1. C32H16O6 (P21/c): non-SCC DFTB+LJ (tight binding) calculated direct band gap 2.510 eV
2. PbCd3Se3Te (Pmm2): r2SCANh calculated direct band gap 2.460 eV
3. Tl4F3Br (Pmmm): WC calculated direct band gap 1.710 eV
4. InGa7Te3Se5 (P3m1): GW (G0W0 from r2SCAN) calculated direct band gap 1.305 eV
5. NaLiGeTeO6 (R3): DD-PBE0 calculated direct band gap 6.812 eV, median photon energy hν for optical transitions 13.52 eV
6. NaRuO3 (P21/c): DFT-PBEsol (remark: doubtful: the gap is so narrow that the bands may be crossed or inverted) calculated direct band gap 0.018 eV
7. Al4NPAs2 (P-4m2): DFT-HSE06 calculated direct band gap 1.443 eV, median photon energy hν for optical transitions 5.902 eV
8. ilmenite-type MgGeO3 (R-3), -1.5% uniaxial strain along [1-100]: DFT-HSE06 calculated direct band gap 6.203 eV, directionally averaged hole effective mass (harmonic mean) 1.422 m_e, strain energy per atom 2.277 meV atom⁻¹, uniaxial normal stress (compression negative) -4.835 GPa; vs measured: unstrained MgGeO3 (Pbca): optical gap = 5.68 eV (polycrystal, 295 K, diffuse reflectance)
9. CuC2N3 (Cmcm): DFT-r2SCAN calculated direct band gap 2.488 eV
10. Rb2Se5 (C2/m): B1WC calculated direct band gap 1.896 eV
11. B3N2P (Fmm2), at 3 GPa: r2SCAN+D3(BJ) (remark: doubtful: the gap is so narrow that the bands may be crossed or inverted) calculated direct band gap 0.484 eV
12. B-Ta2O5, +1% biaxial strain in the (100) plane: evGW@r2SCAN calculated direct band gap 5.551 eV; vs measured: unstrained Ta2O5 (Amm2): band gap = 4.0 eV (powder, diffuse reflectance)
13. Zn3InAlSe6 (R3), +1.5% biaxial strain in the (0001) plane: DFT-HSE06 calculated direct band gap 2.239 eV, median photon energy hν for optical transitions 6.424 eV, strain energy per atom 2.854 meV atom⁻¹, mean in-plane normal stress in the tension-positive convention 1.260 GPa
14. KLiWO4 (I-4): DFT-HSE06 calculated direct band gap 6.437 eV
15. CuAuAl2Se4 (I-4), at 1 GPa: HSEsol calculated direct band gap 1.733 eV
16. Sc3BN4 (P-6m2): DFT-PBEsol calculated direct band gap 0.566 eV
17. stibnite Sb2S3 (Pnma): r2SCAN+D3(BJ) calculated direct band gap 1.590 eV; vs measured: smallest direct gap = 1.72 eV (single crystal, optical absorption)
18. InSiTe3, two-dimensional structure: GW (G0W0 from r2SCAN) calculated direct band gap 1.997 eV
19. LaLu2TaO7 (Cmcm), +0.75% biaxial strain in the (001) plane: r2SCAN0 calculated direct band gap 6.396 eV, median photon energy hν for optical transitions 11.72 eV
20. ordered Mg0.75Zn0.25O (R-3m): DFT-r2SCAN calculated direct band gap 4.062 eV
21. SrLa2Te2F4 (I4/mmm), +2% uniaxial strain along [001]: PBEsol+D3 calculated direct band gap 0.807 eV
22. Cs2SnCl2At2 (I4/mmm): DFT-r2SCAN calculated direct band gap 1.752 eV
23. InSnO3 (P-31m), -2.4% biaxial strain in the (0001) plane, other dimensions held: r2SCAN+rVV10 calculated direct band gap 2.212 eV
24. K3Ag3SbAs (R3m), at 4.5 GPa: r2SCAN+SOC calculated direct band gap 0.990 eV